Simulation summary

SevenNet-0 (machine-learned potential) run on Heusler TiCo2Al (space group Fm-3m, no. 225), +2% uniaxial strain parallel to [001] finished: strain energy = 0.919 meV atom⁻¹, uniaxial stress (tension positive) = 1.185 GPa
optB86b-vdW run on Sc2Ti6N (space group Fm-3m), +3% uniaxial strain along [001] finished: average DOS within approximately ±0.2 eV of the Fermi level = 1.341 states/eV per atom
HSE06 hybrid DFT run on tetragonal Ag5Li3 (space group P4/mmm, no. 123), +1% isotropic strain within the (110) plane finished: calculated E_gap = 0.00 eV
DFT (PBEsol) run on tetragonal FeO (space group I4/mmm, no. 139) (remark: not the ground state) finished: magnetic moment per atom = 0.00 Bohr magnetons per atom
GW (G₀W₀@PBEsol) run on KrF3 (space group P21/c), at 0.5 GPa finished: calculated E_gap = 6.20 eV
rev-vdW-DF2 run on orthorhombic Cu2BiSbS2Cl4 (space group Amm2, no. 38) finished: E_f = -0.70 eV/atom
HSE06 hybrid DFT run on monoclinic Y2Cr2C3 (space group C2/m, no. 12), +2% isotropic strain within the (001) plane finished: average DOS within approximately ±0.2 eV of the Fermi level = 0.367 states/eV per atom, strain energy = 9.925 meV atom⁻¹, average in-plane normal stress (+ tensile, − compressive) = 5.889 GPa
PET-OMAD-S (machine-learned potential) run on hexagonal MoGa2 (space group P6222, no. 180) finished: single-crystal elastic constant C44 = 33.94 GPa, ν_H = 0.286, longitudinal sound velocity v_l (polycrystalline) = 4.913 km/s, aggregate shear-wave velocity V_S = 2.689 km/s, elastic-constant Debye temperature T_D = 344.7 K
PET-OMAD-S (machine-learned potential) run on Zr4NiPt3Ge4 (space group Pm) finished: V/N = 16.4 Å³/atom
r2SCAN+rVV10 run on rhombohedral As8Te3 (space group R-3m, no. 166) (remark: doubtful: the k-mesh, or the interpolation on it, may be too coarse) finished: average DOS within approximately ±0.4 eV of the Fermi level = 0.181 states/eV per atom
r2SCAN meta-GGA run on trigonal InBAs2 (space group P3m1, no. 156) finished: average DOS within approximately ±0.2 eV of the Fermi level = 0.118 states/eV per atom
LAK run on cubic Ir2HgGa (space group Fm-3m, no. 225) (remark: doubtful) finished: reflectivity at 589 nm = 48.94 %, real part of the complex refractive index at 589 nm = 2.588, optical extinction coefficient at a wavelength of 589 nm = 2.721
rVV10 run on monoclinic benzene (C6H6), pressurized to 4 GPa finished: V/N = 7.6 Å³/atom; vs observed: C6H6 (P21/c) at ambient pressure: volume 8.37 Å³/atom (120 K, diffraction)
HSE06 hybrid DFT run on orthorhombic V11Co (space group Immm, no. 71) finished: average DOS within approximately ±0.4 eV of the Fermi level = 0.863 states/eV per atom
r2SCAN meta-GGA run on CoAg2Cu (space group P4/mmm) finished: average DOS within approximately ±0.2 eV of the Fermi level = 0.380 states/eV per atom, maximum site-projected spin moment = 2.075 μB
DFT (PBEsol) run on cubic NbCu2 (space group Fd-3m, no. 227) finished: magnetic moment per atom = 0.24 Bohr magnetons per atom
DFT (PBEsol) run on tetragonal Cr5Ge3 (space group I4/mcm, no. 140) finished: calculated E_gap = 0.00 eV
vdW-DF-cx run on C14H10Br4FeS9 (space group P-1), at 4 GPa finished: V/N = 12.9 Å³/atom; vs observed: C14H10Br4FeS9 (P-1) at ambient pressure: volume 16.32 Å³/atom (296 K, diffraction)
TPSS run on Ni3In (space group Pm-3m) finished: average DOS within approximately ±0.2 eV of the Fermi level = 0.873 states/eV per atom, mean magnitude of the group velocity on the Fermi surface = 2.585 10⁵ m/s, DOS spin polarization near E_F = -58.85 %, maximum site-projected spin moment = 0.280 μB
PET-OMat-S (machine-learned potential) run on orthorhombic Zr4CoGa3 (space group Pmm2, no. 25) finished: Voigt–Reuss–Hill shear modulus = 48.21 GPa, polycrystalline Young's modulus (Hill) = 127.1 GPa, ν_H = 0.319, longitudinal sound velocity v_l (polycrystalline) = 5.072 km/s, aggregate shear-wave velocity V_S = 2.618 km/s, elastic-constant Debye temperature T_D = 328.9 K
DFT (PBEsol) run on orthorhombic Y2ScZn6Al6 (space group Fmmm, no. 69) finished: average DOS within approximately ±0.4 eV of the Fermi level = 0.285 states/eV per atom
MGGAC run on monoclinic Cs2UO2Cl4 (space group C2/m, no. 12) finished: calculated E_gap = 2.45 eV
PET-MAD-S 1.6 (machine-learned potential) run on orthorhombic Cd2HgS2Se (space group Imm2, no. 44) finished: bulk modulus K = 55 GPa
HSE06@PBE run on tetragonal Zn2SeTe (space group P-4m2, no. 115) finished: calculated E_gap = 1.88 eV; vs observed: ZnSe0.5Te0.5 (alloy, F-43m): band gap 2.12 eV